Simulation summary

At the r2SCAN+rVV10 level, monoclinic C₆H₄N₂S₂ in P2₁/c shows a dE_g/dP of -55.6 meV/GPa, a calculated hydrostatic deformation potential of the gap (dE_g/dlnV) of 0.75 eV, a calculated dE_g^dir/d ln V of -0.08 eV and a bulk modulus of 13.5 GPa.

According to DFT (r2SCAN), orthorhombic RuSrO₃ in Cmcm has a dE_g/dP of -0.5 meV/GPa, a calculated hydrostatic deformation potential of the gap (dE_g/dlnV) of 0.08 eV, a calculated dE_g^dir/d ln V of 0.00 eV, a d ln M/d ln V of 0.57 and a bulk modulus of 165 GPa. When RuSrO3 (Pnma) is measured, the bulk modulus is 171.7 GPa (polycrystal, 97% dense, ultrasonic pulse-echo).

At the r2SCAN+rVV10 level, tetragonal SnO in I4/m shows a dE_g/dP of -459 meV/GPa, a calculated hydrostatic deformation potential of the gap (dE_g/dlnV) of 6.57 eV, a calculated dE_g^dir/d ln V of 6.68 eV and a bulk modulus of 14.3 GPa. Measurements on SnO (P4/nmm) find a bulk modulus of 35 GPa (powder, energy-dispersive X-ray diffraction under pressure).

According to DFT (r2SCAN), rhombohedral Al₂BaSb₂O₇ in R32 has a dE_g/dP of -46.9 meV/GPa, a calculated hydrostatic deformation potential of the gap (dE_g/dlnV) of 2.77 eV, a calculated dE_g^dir/d ln V of 1.17 eV and a bulk modulus of 59.0 GPa.

According to DFT (r2SCAN), triclinic Mo₂RuS₄ in P1̄ has a dE_g/dP of -36.8 meV/GPa, a calculated hydrostatic deformation potential of the gap (dE_g/dlnV) of 1.95 eV, a calculated dE_g^dir/d ln V of 1.95 eV and a bulk modulus of 53.0 GPa.

According to DFT (r2SCAN), trigonal Zn₂CaRb₃F₉ in P3̄m1 has a dE_g/dP of 43.4 meV/GPa, a calculated hydrostatic deformation potential of the gap (dE_g/dlnV) of -3.11 eV, a calculated dE_g^dir/d ln V of -3.10 eV and a bulk modulus of 71.7 GPa.

According to r2SCAN+rVV10, monoclinic TlK₅Br₆ in C2/m has a dE_g/dP of 5.9 meV/GPa, a calculated hydrostatic deformation potential of the gap (dE_g/dlnV) of -0.11 eV, a calculated dE_g^dir/d ln V of -0.11 eV and a bulk modulus of 18.4 GPa.

According to r2SCAN+U, Ca2Mn(PO4)2·2H2O in P-1 has a dE_g/dP of 20.0 meV/GPa, a calculated hydrostatic deformation potential of the gap (dE_g/dlnV) of -1.68 eV, a calculated dE_g^dir/d ln V of -1.59 eV, a d ln M/d ln V of 0.01 and a bulk modulus of 84.0 GPa.

According to DFT (r2SCAN), orthorhombic NaGe₂N₃ in Cmc2₁ has a dE_g/dP of 60.7 meV/GPa, a calculated hydrostatic deformation potential of the gap (dE_g/dlnV) of -9.25 eV, a calculated dE_g^dir/d ln V of -8.58 eV and a bulk modulus of 152 GPa.

According to r2SCAN+rVV10, orthorhombic TaCu₂RbSe₄ in Ama2 has a dE_g/dP of -27.6 meV/GPa, a calculated hydrostatic deformation potential of the gap (dE_g/dlnV) of 0.69 eV and a bulk modulus of 25.1 GPa.

At the r2SCAN+rVV10 level, hexagonal CdOHCl in P6₃mc shows a dE_g/dP of 39.7 meV/GPa, a calculated hydrostatic deformation potential of the gap (dE_g/dlnV) of -1.87 eV, a calculated dE_g^dir/d ln V of -1.87 eV and a bulk modulus of 47.1 GPa.

According to DFT (r2SCAN), monoclinic Al₆La₄O₁₅ in C2/c has a dE_g/dP of 60.4 meV/GPa, a calculated hydrostatic deformation potential of the gap (dE_g/dlnV) of -5.03 eV, a calculated dE_g^dir/d ln V of -4.24 eV and a bulk modulus of 83.3 GPa.

According to r2SCAN+rVV10, C5H11F3N2 in P-1 has a dE_g/dP of -109 meV/GPa, a calculated hydrostatic deformation potential of the gap (dE_g/dlnV) of 1.60 eV, a calculated dE_g^dir/d ln V of 1.63 eV and a bulk modulus of 14.7 GPa.

At the DFT (r2SCAN) level, Ca2AlSbO6 in P21/c shows a dE_g/dP of 61.7 meV/GPa, a calculated hydrostatic deformation potential of the gap (dE_g/dlnV) of -11.3 eV, a calculated dE_g^dir/d ln V of -11.7 eV and a bulk modulus of 183 GPa.

At the r2SCAN+rVV10 level, MnSn5Se6 in C2/m shows a dE_g/dP of -61.4 meV/GPa, a calculated hydrostatic deformation potential of the gap (dE_g/dlnV) of 3.18 eV, a calculated dE_g^dir/d ln V of 3.34 eV, a d ln M/d ln V of 0.11 and a bulk modulus of 51.8 GPa.

According to r2SCAN+U, monoclinic VSr₂F₇ in P2₁/c has a dE_g/dP of 4.9 meV/GPa, a calculated hydrostatic deformation potential of the gap (dE_g/dlnV) of -0.39 eV, a calculated dE_g^dir/d ln V of -0.50 eV, a d ln M/d ln V of 0.03 and a bulk modulus of 80.4 GPa.

At the DFT (r2SCAN) level, rhombohedral Sc₂O₃ in R3̄c shows a dE_g/dP of 15.3 meV/GPa, a calculated hydrostatic deformation potential of the gap (dE_g/dlnV) of -2.86 eV, a calculated dE_g^dir/d ln V of -3.34 eV and a bulk modulus of 187 GPa. In experiments on Sc2O3 (Ia-3), the bulk modulus is 189 GPa (powder, equation of state).

At the r2SCAN+rVV10 level, orthorhombic AlInS₃ in Cmc2₁ shows a dE_g/dP of -88.6 meV/GPa, a calculated hydrostatic deformation potential of the gap (dE_g/dlnV) of 3.36 eV, a calculated dE_g^dir/d ln V of 1.66 eV and a bulk modulus of 37.9 GPa.

At the DFT (r2SCAN) level, monoclinic Tm₅B₂O₆F₉ in C2/c (remark: 4f levels left out) shows a dE_g/dP of 63.9 meV/GPa, a calculated hydrostatic deformation potential of the gap (dE_g/dlnV) of -8.63 eV, a calculated dE_g^dir/d ln V of -8.63 eV and a bulk modulus of 135 GPa.

At the DFT (r2SCAN) level, CaAgCu2F8 in I-4 shows a dE_g/dP of 25.7 meV/GPa, a calculated hydrostatic deformation potential of the gap (dE_g/dlnV) of -1.38 eV, a calculated dE_g^dir/d ln V of -1.38 eV, a d ln M/d ln V of 0.11 and a bulk modulus of 53.5 GPa.

At the r2SCAN+U level, orthorhombic VRbOF₃ in Pbam shows a dE_g/dP of 2.4 meV/GPa, a calculated hydrostatic deformation potential of the gap (dE_g/dlnV) of -0.08 eV, a calculated dE_g^dir/d ln V of -0.06 eV, a d ln M/d ln V of 0.08 and a bulk modulus of 31.6 GPa.

According to r2SCAN+rVV10, orthorhombic SnInCuSe₄ in Imma has a dE_g/dP of 31.0 meV/GPa, a calculated hydrostatic deformation potential of the gap (dE_g/dlnV) of -2.12 eV, a calculated dE_g^dir/d ln V of -2.64 eV and a bulk modulus of 68.5 GPa.

According to r2SCAN+U, monoclinic CoLaAsO₆ in C2 has a dE_g/dP of -6.3 meV/GPa, a calculated hydrostatic deformation potential of the gap (dE_g/dlnV) of 1.03 eV, a calculated dE_g^dir/d ln V of 1.03 eV, a d ln M/d ln V of 0.91 and a bulk modulus of 162 GPa.

According to DFT (r2SCAN), rhombohedral Pt₃Ba₂O₈ in R3̄m has a dE_g/dP of -8.9 meV/GPa, a calculated hydrostatic deformation potential of the gap (dE_g/dlnV) of 1.03 eV, a calculated dE_g^dir/d ln V of 0.43 eV and a bulk modulus of 116 GPa.